{"compound": "Zn4Si3GeO12", "space_group": "R3, No. 146", "method": "rigid-ion Morse (force field)", "volume [Å³ per atom]": 9.0}
{"compound": "La2PbO5", "space_group": "Pbam", "method": "r2SCAN", "volume [Å³ per atom]": 14.2}
{"compound": "CdAt2", "space_group": "R-3m", "method": "LDA", "volume [Å³ per atom]": 37.0}
{"compound": "Ge5SnSiC", "space_group": "Cm, No. 8", "method": "PBEsol", "volume [Å³ per atom]": 20.5}
{"compound": "Ba2Ga3Ge", "space_group": "P6/mmm, No. 191", "method": "r2SCAN", "volume [Å³ per atom]": 28.2}
{"compound": "Pb4SSeTe2", "space_group": "Pmmm", "method": "PET-OMAD-S (machine-learned potential)", "volume [Å³ per atom]": 30.5}
{"compound": "Ag2CdPbTe4", "space_group": "Fmm2, No. 42", "method": "SevenNet-l3i5 (machine-learned potential)", "volume [Å³ per atom]": 36.4}
{"compound": "WCr3Al2C2", "space_group": "P3m1", "method": "r2SCAN", "volume [Å³ per atom]": 11.5}
{"compound": "Ba2Sr2Ga12AlIn3", "space_group": "I4mm, No. 107", "method": "r2SCAN", "volume [Å³ per atom]": 23.4}
{"compound": "In2AlAs3", "space_group": "Cmc21", "method": "PBEsol", "volume [Å³ per atom]": 26.2}
{"compound": "Sc4FeBi", "space_group": "C2/c, No. 15", "method": "r2SCAN", "volume [Å³ per atom]": 22.9}
{"compound": "Sr2RuH6", "space_group": "Fm-3m, No. 225", "method": "LDA", "volume [Å³ per atom]": 11.5, "experiment": "volume 12.19 Å³/atom (diffraction)"}
{"compound": "LiRhS2", "space_group": "P-3m1, No. 164", "method": "MACE-MPA-0 (machine-learned potential)", "volume [Å³ per atom]": 16.2}
{"compound": "Zr2HfMoC4", "space_group": "P2/m", "method": "SevenNet-0 (machine-learned potential)", "volume [Å³ per atom]": 12.3}
{"compound": "Y2Ge2O7", "space_group": "C2/m, No. 12", "method": "PBEsol", "volume [Å³ per atom]": 14.0, "experiment": "Y2Ge2O7 (P41212): volume 13.02 Å³/atom (diffraction)"}
{"compound": "L12 MnPt3", "method": "SevenNet-0 (machine-learned potential)", "volume [Å³ per atom]": 15.2, "experiment": "volume 14.83 Å³/atom (diffraction)"}
{"compound": "AgClBr2", "space_group": "C2/m, No. 12", "method": "PBEsol", "volume [Å³ per atom]": 26.7}
{"compound": "SrCaAg3", "space_group": "Cmcm, No. 63", "method": "PBEsol", "volume [Å³ per atom]": 25.7}
{"compound": "Mg2C3", "space_group": "C2/m, No. 12", "method": "LDA", "volume [Å³ per atom]": 10.6}
{"compound": "Sc2Ni3Si", "space_group": "P63/mmc, No. 194", "method": "r2SCAN", "volume [Å³ per atom]": 13.6}
{"compound": "Ti3Nb3Ge2Si", "space_group": "P-62m", "method": "PET-OMAD-S (machine-learned potential)", "volume [Å³ per atom]": 16.0}
{"compound": "ringwoodite (Mg2SiO4)", "method": "PBEsol", "volume [Å³ per atom]": 9.4, "experiment": "volume 9.36 Å³/atom (diffraction)"}
{"compound": "Ti5MoCu2", "space_group": "I4/mmm, No. 139", "method": "PET-MAD-S 1.6 (machine-learned potential)", "volume [Å³ per atom]": 15.3}
{"compound": "Y2Ge3", "space_group": "Immm, No. 71", "method": "PET-OMat-S (machine-learned potential)", "volume [Å³ per atom]": 22.1}